PET-MAD-S 1.6 (machine-learned potential) predicts that α-BiB3O6 (C2) (+0.75% biaxial strain in the (100) plane) (remark: doubtful: it relaxed to a cell whose proportions differ from the given one's by over 8%) has a volume per atom of 11.5 Å3/atom. When unstrained BiB3O6 (C2) is measured, the volume is 11.13 Å³/atom (diffraction).